Calculated properties

At the PET-OMAD-S (machine-learned potential) level, hexagonal cadmium(II) sulfide (-0.5% uniaxial deformation along [1-100]) shows an atomic volume of 25 Å3/atom. When unstrained CdS (P63mc) is measured, the volume is 25.12 Å³/atom (diffraction). At the r²SCAN level, AlGaSSe2 (Pmm2) shows an atomic volume of 27 Å3/atom.